DFT results

r²SCANh gives CaZn2P2 in P-3m1, No. 164 a cell volume per atom of 19.0 Å³/atom. In experiments on it, the volume is 19.31 Å³/atom (diffraction).
DFT-r2SCAN gives V3Re5B4 in P1, No. 1 a ρ_calc of 14.12 g cm⁻³, a ΔE vs. competing phases of 17 meV per atom, a cohesive energy E_c of 6.89 eV/atom and a total DOS at the Fermi energy of 0.52 per eV per atom.
DFT-r2SCAN gives MgFeGe in Pnma a calculated band gap of 0.00 eV.
G0W0@r²SCAN gives KVO3·H2O in Pnma, No. 62 a calculated E_g,dir − E_g (G0W0, no excitonic effects) of 0.09 eV.